compound & symmetry & functional & cell volume per atom [Å^3/atom] & experiment \\
\hline
Al$_{2}$Se$_{3}$ & Cmc2$_{1}$, #36 & r2SCAN+rVV10 & 23 & Al2Se3 (Cc): volume = 24.63 Å³/atom (diffraction) \\